gamma-Ni2SiO4; PBEsol; maximum local spin moment: 1.552 μB; vs experiment: Ni2SiO4 (Pnma): ordered moment = 2.08 μB (for Ni, 2 K, neutron powder diffraction)